[DFT-r2SCAN] orthorhombic Mn₇Ni₂Al₇ (space group Pmm2): volume = 13.3 Å³ per atom
[DFT-r2SCAN] kappa-alumina: volume = 9.0 Å³ per atom [experimental value: volume 9.03 Å³/atom (diffraction)]
[r2SCAN+rVV10] triclinic SiOS₃ (space group P1): volume = 23.9 Å³ per atom
[r2SCAN+rVV10] monoclinic KCa₂PdSbO₆ (space group C2/c): volume = 14.1 Å³ per atom
[DFT-HSE06] cubic Ca₆HfO₈ (space group Fm3̄m): volume = 14.5 Å³ per atom
[DFT-r2SCAN] trigonal W₂₅N₃₆ (space group P321), spin-unpolarized: volume = 10.8 Å³ per atom
[r2SCAN+U] monoclinic Sr₁₆BeCr₇W₈O₄₈ (space group C2): volume = 12.1 Å³ per atom
[DFT-r2SCAN] Sr23CdSi8O40 (space group P4): volume = 14.6 Å³ per atom
[r2SCAN+rVV10] KY2Bi20Cu12O24Se10 (space group P4mm): volume = 18.0 Å³ per atom
[DFT-r2SCAN] orthorhombic barium tellurate (BaTeO₄) (space group Pbcn): volume = 17.2 Å³ per atom [experimental value: BaTeO4 (P21/c): volume 16.71 Å³/atom (295 K, diffraction)]
[r2SCAN+rVV10] triclinic Li₃Mg₂Zn₇In₃Se₂S₁₃ (space group P1): volume = 21.4 Å³ per atom
[DFT-r2SCAN] tetragonal LiY₄GaSi₂ (space group I4/mcm): volume = 23.7 Å³ per atom
[DFT-r2SCAN] NaAl7ON7H (space group C2/m): volume = 10.4 Å³ per atom
[r2SCAN+rVV10] rhombohedral Bi₂Ge₃Se₆ (space group R3m): volume = 25.7 Å³ per atom
[r2SCAN+rVV10] Rb2GdScO4 (space group P2/m): volume = 16.0 Å³ per atom
[r2SCAN+rVV10] TlGa2(BO3)3 (space group C2/c): volume = 9.4 Å³ per atom
[r2SCAN+U] triclinic CrTiO₃ (space group P1̄): volume = 10.2 Å³ per atom
[DFT-r2SCAN] trigonal Pt₃CuAg₂ (space group P3̄1m): volume = 15.3 Å³ per atom
[r2SCAN+rVV10] half-Heusler TiPtSn (space group F-43m): volume = 19.6 Å³ per atom [experimental value: volume 19.48 Å³/atom (diffraction)]
[DFT-r2SCAN] Cs2ZrW3O12 (space group P4332): volume = 15.8 Å³ per atom
[DFT-r2SCAN] tetragonal Sr₂GaRuO₆ (space group I4/m): volume = 11.8 Å³ per atom
[r2SCAN+rVV10] tetragonal HgBeTe₂ (space group I4̄2d): volume = 27.7 Å³ per atom
[DFT-r2SCAN] CsPt2Sn (space group P63/mmc): volume = 30.3 Å³ per atom
[DFT-r2SCAN] monoclinic potassium pyrosulfate (K₂S₂O₇) (space group C2/c): volume = 14.9 Å³ per atom [experimental value: volume 14.95 Å³/atom (diffraction)]